DFT results

With r²SCAN, we obtain for HgLi₂SiO₄ (I4̄2m, tetragonal) a calculated band gap of 1.70 eV.
Calculations on Ta₂Zn₃O₈ (C2/c, monoclinic) with DD-r²SCANH with spin-orbit coupling yield a calculated band gap of 6.48 eV. Measurements on it find a band gap of 4.5 eV (powder, UV-Vis diffuse reflectance).
Calculations on Sr6GaN5 (P63/mcm) with an optimally tuned hybrid with spin-orbit coupling yield a calculated band gap of 1.34 eV.
With DD-RSH-CAM with spin-orbit coupling, we obtain for chalcopyrite silver selenogallate a calculated band gap of 1.81 eV. When it is measured, the band gap is 1.7 eV (optical absorption edge).